{"compound": "hafnium tin oxide HfSnO4", "space_group": "P-3m1, No. 164", "system": "phosphorus substituting for oxygen (next to 3 Sn), 1 in every 16 substituted", "method": "PBE+D3(BJ)", "substitution energy [eV]": 4.70}
{"compound": "trigonal Te", "space_group": "P3121, No. 152", "system": "(0001) face, slab thickness = 13.9 Å", "method": "rSCAN", "work function [eV]": 4.73, "measured": "Te (hexagonal, P3121): work function = 4.95 eV"}
{"compound": "intermetallic RhCuAl2", "space_group": "Pmm2, No. 25", "system": "neutral rhodium-site vacancy (site 3 of 3), 24-site supercell, all Δμ = 0 relative to the elemental phases", "method": "SCAN", "remark": "doubtful: it includes the strain energy of another functional's geometry", "defect formation energy [eV]": 2.53}
{"compound": "Ag", "method": "AM05", "remark": "doubtful", "density of states within about 0.2 eV of the Fermi level [states/eV per atom]": 0.276}
{"compound": "intermetallic TiTaRu2Al2", "space_group": "Pmm2, No. 25", "method": "PET-OMat-S (machine-learned potential)", "energy of formation [eV/atom]": -0.44}
{"compound": "tin platinum sulfide SnPtS4", "space_group": "P2/m, No. 10", "method": "r2SCAN+rVV10+SOC", "mean electron mass [m_e]": 0.56}
{"compound": "Ce2O2Te", "space_group": "I4/mmm, No. 139", "method": "DFT (PBE)", "volume [Å³/atom]": 21.1, "measured": "volume = 21.38 Å³/atom (diffraction)"}
{"compound": "ordered Li2S0.5Se0.5", "space_group": "R-3m, No. 166", "method": "PBE+D4", "elastic Debye temperature [K]": 466.1}
{"compound": "GeSi4C", "space_group": "P3m1, No. 156", "system": "neutral fluorine interstitial defect, periodic cell with 24 atoms", "method": "DFT (PBEsol)", "density of states within about 0.4 eV of the Fermi level [states/eV per atom]": 0.180}
{"compound": "zirconium selenide ZrSe2", "system": "atomically thin sheet", "method": "DFT (PBE)", "electron affinity [eV]": 5.12}
{"compound": "HfZrS3Se", "space_group": "Cm, No. 8", "system": "atomically thin sheet, thickness of 2 layers", "method": "DFT-LDA", "remark": "doubtful", "electron affinity [eV]": 5.40}
{"compound": "lanthanum cobalt boride LaCo2B2", "space_group": "I4/mmm, No. 139", "system": "neutral cobalt-site vacancy, 25-site supercell, all Δμ = 0 relative to the elemental phases", "method": "PET-OMat-S (machine-learned potential)", "defect formation energy [eV]": 3.19}
{"compound": "Sn3WO8", "space_group": "Immm", "method": "r2SCAN meta-GGA", "remark": "doubtful: the cell and its end members may not have kept one structure", "energy of mixing from SnO2 and WO2 in the P42/mnm structure [meV/atom]": 69.73}
{"compound": "Cu", "system": "(111) film, about 8 Å thick, with Au for the outermost Cu", "method": "DFT-LDA", "work function [eV]": 5.38}
{"compound": "InGa2SbAs2", "space_group": "P3m1", "method": "r2SCAN+rVV10", "remark": "doubtful", "density of states within about 0.4 eV of the Fermi level [states/eV per atom]": 0.027}
{"compound": "iron cobalt oxide FeCoO2", "space_group": "P4/mmm, No. 123", "method": "revPBE", "remark": "not the ground state", "net moment [μB/atom]": 1.75}
{"compound": "Au", "method": "DFT (PBE)", "volume [Å³/atom]": 18.2, "measured": "volume = 16.96 Å³/atom (diffraction)"}
{"compound": "intermetallic CaBi2", "space_group": "Cmcm, No. 63", "method": "DFT-LDA", "density of states within about 0.2 eV of the Fermi level [states/eV per atom]": 0.359}
{"compound": "barium titanium ruthenium oxide Ba2TiRuO6", "space_group": "Fm-3m, No. 225", "system": "zirconium substituting for titanium, 1 in every 4 substituted", "method": "r2SCAN meta-GGA", "density of states within about 0.4 eV of the Fermi level [states/eV per atom]": 0.214, "spin polarisation near the Fermi level [%]": -97.12, "net spin moment of the cell [μB]": 8, "largest spin moment on one atom [μB]": 1.121}
{"compound": "barium strontium titanium oxide BaSr2Ti3O9", "space_group": "P-3m1, No. 164", "system": "ruthenium substituting for titanium (site 2 of 2), 1 in every 6 substituted", "method": "DFT (PBEsol)", "lattice constant a [Å]": 5.545, "lattice constant c [Å]": 6.771, "mean distance from the doped site to its 6 nearest neighbours [Å]": 1.960, "change in volume per atom [%]": -0.097}
{"compound": "ZnGePAs", "space_group": "R3m", "system": "(11-20) surface, 6.0 Å film", "method": "DFT (PBE)", "mean distance to the nearest neighbour [Å]": 2.383, "distance between the film's outermost nuclei [Å]": 4.716, "shortest distance between two atoms [Å]": 2.339}
{"compound": "K2Au3", "space_group": "Immm", "system": "(100) surface, 9.7 Å film", "method": "r2SCAN meta-GGA", "surface energy [J/m2]": 0.41}
{"compound": "ordered Ge0.375Si0.625", "space_group": "P3m1, No. 156", "system": "antimony substituting for silicon (site 3 of 5), 1 in every 20 substituted", "method": "r2SCAN+rVV10", "remark": "doubtful: it includes the strain energy of another functional's geometry", "substitution energy [eV]": 1.02}
{"compound": "Ta2NbGe6", "space_group": "C222", "system": "(001) surface, 20.4 Å film", "method": "MACE-MPA-0 (machine-learned potential)", "surface energy [J/m2]": 1.45}